Calculated properties

Q: What does DFT-HSE06 give for Fe2ScIrO6 (space group P-3m1)?
A: The computed smallest direct gap is 1.27 eV.

Q: What does DFT-r2SCAN give for the (130) surface plane of Mo4NH2 (space group Pbam)?
A: The specific surface energy is 2.3 J/m2.

Task: estimate the r2SCAN+rVV10 result for Cu2MnHfS4 (space group Pna21).
Answer: highest magnetic moment on any atom 4.20 μ_B, magnetization 0.00 T and energetic preference for ferromagnetism over the lowest-lying alternative ordering -28 meV per magnetic atom

Q: What does r2SCAN+rVV10 give for Bi4Se5 (bismuth selenide) (space group P-3m1)?
A: The formation enthalpy is -0.3 eV atom⁻¹.

Task: estimate the r2SCAN+U result for NiHf2O6 (space group P212121).
Answer: formation enthalpy -2.8 eV atom⁻¹

Task: estimate the r2SCAN+U result for FeO (iron oxide) (space group Ama2).
Answer: formation enthalpy -1.4 eV atom⁻¹
As measured, FeO (wuestite, Fm-3m) has a formation enthalpy of -272.04 kJ/mol (298.15 K).

Task: estimate the r2SCAN+DMFT at 600 K with a fixed double counting, paramagnetic result for CoBi3 intermetallic (space group P2_1/c).
Answer: energy gap from paramagnetic DMFT 0.0 eV, m*/m_DFT from DMFT 1.22, DMFT Sommerfeld coefficient per mole of formula units 6.3 mJ/(mol K²), largest DMFT instantaneous on-site magnetic moment (z component) 1.38 μ_B and largest long-lived local moment along one axis in paramagnetic DMFT 0.15 μ_B
Experiment gives CoBi3 (Pnma) a band gap of 0 eV (a metal, no gap).

Q: What does r2SCAN+U give for NiFe2O4 (nickel iron oxide) (space group Cm)?
A: The modulus of rigidity is 77 GPa and the modulus of elasticity in tension is 203 GPa.
Measurements on NiFe2O4 (Fd-3m) find a shear modulus of 73.4 GPa (polycrystal, 298 K) and a Young's modulus of 180 GPa.

Q: What does DFT-r2SCAN give for La2WO5 (lanthanum tungsten oxide) (space group P4_2/m)?
A: The mean atomic volume is 15 Å³/atom.

Task: estimate the DFT-r2SCAN result for LaYIrO5 (lanthanum yttrium iridium oxide) (space group C2/m).
Answer: magnetic moment per atom 0.1 μB per atom

Task: estimate the r2SCAN+rVV10 result for Mn2HfSe4 (space group P2/m).
Answer: formation enthalpy -1.2 eV atom⁻¹

Q: What does r2SCAN+rVV10 give for C14 Laves phase Fe2Nb?
A: The mean atomic volume is 14 Å³/atom.